Computed values

- MoP2 (molybdenum diphosphide) (C2/m, No. 12), +2% uniaxial strain along [010]: PBEsol V/N 14 Å³/atom
- TiTaGe2 (Pmm2, No. 25): PBE V/N 17 Å³/atom
- InGaO3 (Cm, No. 8): PET-OMAD-S (machine-learned potential) V/N 12 Å³/atom [measured: InGaO3 (P63/mmc): volume 11.42 Å³/atom (diffraction)]
- ordered Mg0.2Zn0.8O (I-4m2, No. 119), at 7.5 GPa: r²SCAN V/N 11 Å³/atom